Calculated properties

Q: What does MACE-MPA-0 (machine-learned potential) give for Sr$_2$SnZr$_3$O$_9$ in P4/mmm?
A: The min. optical phonon freq. at Γ (imag. as negative) is -156.0 1/cm.

Q: What does PET-OMat-S (machine-learned potential) give for TiWAlC in P$\bar{3}$m1?
A: The bulk modulus B is 159 GPa.

Q: What does PET-OMat-S (machine-learned potential) give for Zr$_3$AlC in Pm$\bar{3}$m ((001) biaxial strain, ε = -1%)?
A: The average volume per atom is 18.3 Å3/atom.

Q: What does HSE06 hybrid DFT give for AgPAsN in I2$_1$2$_1$2$_1$?
A: The theoretical band gap is 0.00 eV.

Q: What does PET-OMAD-S (machine-learned potential) give for Al$_3$N$_2$As in Cmc2$_1$ ((001) in-plane biaxial strain of +2.25%, no out-of-plane cell relaxation)?
A: The elastic strain energy is 14.32 meV atom⁻¹ and the mean in-plane stress σ$_∥$ (positive = tensile) is 7.245 GPa.

Task: estimate the SCAN+rVV10 result for MoTeSe in Pmn2$_1$.
Answer: average volume per atom 21.0 Å3/atom

Q: What does DFT (PBEsol) give for LiUFe4As4 in Cmmm (remark: without LO-TO splitting)?
A: The ω$_{max}$(Γ) is 346 1/cm.

Q: What does r2SCAN meta-GGA give for Sr2BiI in R-3m?
A: The direction-averaged hole mass m$_h$ (harmonic mean) is 0.456 m_0, the Voigt–Reuss–Hill shear modulus is 13.65 GPa, the aggregate Young's modulus Y (VRH) is 34.09 GPa, the elastic stiffness c11 is 45.53 GPa and the elastic stiffness c12 is 14.54 GPa.

Q: What does SevenNet-0 (machine-learned potential) give for Ti$_5$RuFe$_4$ in P4/mmm?
A: The bulk modulus B is 179 GPa.

Task: estimate the vdW-DF result for ZrO$_2$ (zirconia) in P4$_2$/nmc (remark: doubtful).
Answer: direction-averaged hole mass m$_h$ (harmonic mean) 1.329 m_0

Task: estimate the rVV10 result for NbSTe in Cm.
Answer: DOS near E$_F$ (about ±0.4 eV) 0.727 states/eV per atom

Q: What does HSE06+D3(BJ) give for Sn2HfS4Se2 in C2/m (remark: doubtful: it includes the strain energy of another functional's geometry)?
A: The ΔH$_f$ is -0.88 eV atom⁻¹.

Task: estimate the r²SCAN+rVV10 result for CoCu$_{11}$ in C2/m.
Answer: average volume per atom 11.3 Å3/atom

Task: estimate the MACE-MPA-0 (machine-learned potential) result for Mo3IrPtAl3 in P3 (P3 order with 50% unlike pairs).
Answer: average volume per atom 15.0 Å3/atom

Q: What does PET-OMat-S (machine-learned potential) give for beta-zinc pyrovanadate in C2/m ((001) biaxial strain, ε = -3%)?
A: The average volume per atom is 12.6 Å3/atom.
As measured, unstrained Zn2V2O7 (C2/m) has a volume of 12.71 Å³/atom (diffraction).

Task: estimate the PET-OMAD-S (machine-learned potential) result for AlW4Mo5 in P4/mmm.
Answer: min. optical phonon freq. at Γ (imag. as negative) 53.72 1/cm

Q: What does HSE06 hybrid DFT give for chalcopyrite CuBSe$_2$ ((001) biaxial strain, ε = -3%)?
A: The strong-absorption onset (α = 10 μm⁻¹) is 3.642 eV, the reflectance R at λ = 589 nm is 23.43 %, the refractive index n (λ = 589 nm) is 2.877, the k at 589 nm is 0.000, the refractive index n (λ = 193 nm) is 2.301 and the k at 193 nm is 1.896.

Q: What does r²SCAN+D3(BJ) give for C$_{18}$H$_{12}$Br$_4$ in P$\bar{1}$ (pressurized to 2 GPa)?
A: The cell length a is 6.613 Å, the b is 7.130 Å, the unit-cell parameter c is 8.732 Å, the D$_{calc}$ is 2.406 g/cm3, the average nearest-neighbour interatomic distance is 1.232 Å and the minimum first-shell distance around C is 1.078 Å.

Q: What does SCAN give for Fe$_6$O in P$\bar{3}$1m (remark: doubtful: it includes the strain energy of another functional's geometry)?
A: The ΔH$_f$ is -0.23 eV atom⁻¹.

Task: estimate the HSE06 hybrid DFT result for perovskite strontium ferrate(IV) ((001) biaxial strain, ε = -1%).
Answer: DOS near E$_F$ (about ±0.2 eV) 0.066 states/eV per atom, spin polarization near the Fermi level 100 % and maximum local spin moment 3.666 Bohr magnetons
Experiment gives unstrained SrFeO3 (cubic perovskite, Pm-3m) an ordered moment of 2.7 μB (for Fe, 77 K, stoichiometric, helical order).

Q: What does HSE06 hybrid DFT give for Co$_6$Zn$_3$Al$_2$Ga in Cmmm?
A: The DOS near E$_F$ (about ±0.4 eV) is 0.292 states/eV per atom.

Q: What does MS-PBEl give for GeHfO$_3$ in Pm$\bar{3}$m (pressurized to 12 GPa)?
A: The theoretical min. direct gap is 1.980 eV.

Task: estimate the DFT-LDA result for Bi$_2$O$_2$Se (bismuth oxyselenide) in I4/mmm (shear strain of +2.25% between the [001] and [100] directions) (remark: doubtful).
Answer: direction-averaged hole mass m$_h$ (harmonic mean) 0.467 m_0
In the lab, unstrained Bi2O2Se (I4/mmm) shows a hole mass of 2.41 m_e (single crystal, longitudinal, ARPES).

Q: What does PET-OMat-S (machine-learned potential) give for CoTi$_2$S$_4$ in C2/m (pressurized to 6 GPa)?
A: The average volume per atom is 14.7 Å3/atom.